DFT results

With GGA-PBEsol, we obtain for Cu2CdGeTeSSe2 in Cm a formation energy of -0.29 eV per atom. With PET-OMAD-S (machine-learned potential), we obtain for HfMgSiO5 in No. 9 (under 4 GPa) a volume of 11.7 Å³ per atom. With GGA-PBEsol, we obtain for Sn4SSe3 in R-3m (on the lattice of Pb4SSe3) a lowest optical phonon at the zone centre (negative if imaginary) of -62.93 cm⁻¹. With r²SCAN, we obtain for Li7O2I3 in I4/mmm (remark: doubtful: two programs disagree under PBEsol) a hole mass (harmonic mean over directions) of 1.945 m_e. Calculations on W2TaTi in No. 47 with MS-PBEl yield a calculated band gap of 0.00 eV. Calculations on AlHg2 in No. 186 with GGA-PBEsol yield a lowest optical phonon at the zone centre (negative if imaginary) of 50.20 cm⁻¹. Calculations on half-Heusler LiCaP in F-43m with LDA yield a calculated band gap of 1.82 eV. Calculations on Mo2W3C5 in No. 187 with HSE (remark: without LO-TO splitting) yield a highest zone-center phonon of 767 cm⁻¹. Experiment gives MnN (θ, tetragonally distorted rocksalt, I4/mmm) an ordered moment of 3.3 μB (for Mn, 298 K, neutron powder diffraction). Calculations on MnN in I4/mmm with TM yield a density of states within about 0.4 eV of the Fermi level of 0.401 states/eV per atom and a largest spin moment on one atom of 3.208 μB. Calculations on Al4Ga3InLa2 in No. 38 with GGA-PBEsol yield a mean distance from In to its 5 nearest neighbours of 2.711 Å. With PET-OMAD-S (machine-learned potential), we obtain for Al3Ga5P8 in No. 160 an elastic constant C44 of 38.76 GPa, a Poisson's ratio (Hill average) of 0.267, a Vickers hardness (empirical estimate) of 6.652 GPa, a longitudinal speed of sound in a polycrystal of 6.320 km/s, a transverse speed of sound in a polycrystal of 3.562 km/s and an elastic Debye temperature of 432.8 K. With GW (G0W0@r2SCAN), we obtain for IrSF in P3m1 (at 6 GPa) a calculated smallest direct gap of 2.963 eV. With r²SCAN, we obtain for Al5P2As2Sb in No. 44 a hole mass (harmonic mean over directions) of 0.336 m_e. Calculations on NbOClBr2 in C2 with SevenNet-l3i5+D3(BJ) (machine-learned potential) yield a volume of 25.2 Å³ per atom. Calculations on Al5MoTi2 in No. 139 with GGA-PBEsol yield a density of states within about 0.2 eV of the Fermi level of 0.712 states/eV per atom, a shear modulus (Hill average) of 59.61 GPa, a Young's modulus (Hill average) of 155.5 GPa, an elastic constant C11 of 158.1 GPa, an elastic constant C12 of 121.7 GPa and an elastic constant C13 of 114.4 GPa. Calculations on AlSiCN in P3m1 with HSE yield a volume of 10.3 Å³ per atom. Calculations on In3MgSr in No. 119 with GGA-PBEsol yield a phonon-limited resistivity at 300 K of 20.4 μΩ cm. With GGA-PBEsol, we obtain for RbAsCl3F in No. 1 (ε_biax = -1.5% in the (001) plane) (remark: without LO-TO splitting) a highest zone-center phonon of 600 cm⁻¹. Calculations on Fr2AsOCl4F in No. 107 with r²SCAN (remark: doubtful) yield a hole mass (harmonic mean over directions) of 6.311 m_e. In experiments on PdS2 (Pbca), the highest zone-centre phonon is 482 cm⁻¹ (film, 10 nm, polarized Raman). Calculations on 1T-palladium disulfide in No. 164 with rVV10 (remark: without LO-TO splitting) yield a highest zone-center phonon of 302 cm⁻¹. Calculations on Pt4W in No. 87 with GGA-PBEsol yield a volume of 15.0 Å³ per atom. With r²SCAN, we obtain for Ga3InN3As in No. 8 (ε_biax = +2% in the (010) plane) a density of states within about 0.2 eV of the Fermi level of 0.068 states/eV per atom, an energy relative to the unstrained cell of 9.579 meV/atom and a mean in-plane stress, positive in tension of 4.995 GPa. Calculations on Tl2WO4 in I-42m with HSE12 yield an electron effective mass of 0.60 electron masses. With HSE, we obtain for CdAu2I4 in No. 121 (in the Ag2CdI4 lattice) (remark: without LO-TO splitting) a highest zone-center phonon of 134 cm⁻¹.